Simulation summary

Au3Sb2Te2 [P-1]; r2SCAN+rVV10 (remark: metallic, and in good metals electrons carry most of the heat); bulk over shear modulus 3.16; longitudinal sound speed 2.44 km/s; transverse sound speed 1.15 km/s; mean sound speed 1.29 km/s; Debye temperature 129 K; minimum lattice thermal conductivity 0.29 W/(m K)
Ti8Pd3Ag [P4/mmm]; DFT (r2SCAN); shear modulus 56.8 GPa; Young's modulus 150 GPa; Poisson ratio 0.32; density 6.89 g/cm³; hydrostatic bulk modulus 141 GPa; universal anisotropy index 1.7
RbCu2(CN)3·H2O [P21/c]; hybrid DFT (HSE06); calculated band gap 3.7 eV
La5Ag3 [P63/mcm]; DFT (r2SCAN); volume 31 Å³ per atom
K3CuP2S7 [P21/c]; r2SCAN+rVV10; distance to the next valence band 0.00 eV
Mg2Co12P7 [P-6]; DFT (r2SCAN); bulk modulus 204 GPa
La2MgZn5 [Cmcm]; DFT (r2SCAN); width of hyperbolic range 0.00 eV; mean interband ε2 from 800 to 2500 nm 49
TaMnNi2 [P4/mmm]; DFT (r2SCAN); sizes of spin moments (with spin-orbit coupling, Ta) 0.46 μB; sizes of spin moments (with spin-orbit coupling, Mn) 2.53 μB; net spin moment (with spin-orbit coupling) 1.91 μB per formula unit
CeNpBr6 [C2/m]; r2SCAN+rVV10; volume 36 Å³ per atom
CsSrPuCl6 [P-31c]; r2SCAN+U; other spins edge below the valence band top 1.99 eV; other spins edge above the conduction band bottom 1.68 eV
SrMg2(AsO4)2 [P-1]; DFT (r2SCAN); distance to the next valence band 0.01 eV
δ-zinc dicyanoaurate [C2/c]; DFT (r2SCAN); volume 19 Å³ per atom; vs lab value: volume 18.57 Å³/atom (293 K, diffraction)
Li2CuBrCl2 [Cmc21]; DFT (r2SCAN); electron density of states mass 0.43 m_e; effective density of conduction states at 300 K 7e+18 per cm³; distance to the next conduction band 1.65 eV; hole mass 14 m_e; hole density of states mass 23 m_e; effective density of valence states at 300 K 2.8e+21 per cm³
Mg14ZrSn [Amm2]; DFT (r2SCAN); states at the Fermi level per eV per atom of its element (Zr 4d) 1.63; states at the Fermi level per eV per atom of its element (Sn 5s) 0.033; states at the Fermi level per eV per atom of its element (Sn 5p) 0.26
Ba2GdAmO6 [Fm-3m]; DFT (r2SCAN); nearest neighbours (Am–O) 2.12 Å; nearest neighbours (Gd–O) 2.25 Å; nearest neighbours (Ba–O) 3.09 Å
Mg3InSn2 [C2/c]; DFT (r2SCAN); reflectance (450 nm) 77 %; reflectance (550 nm) 76 %; reflectance (633 nm) 74 %; reflectance (650 nm) 73 %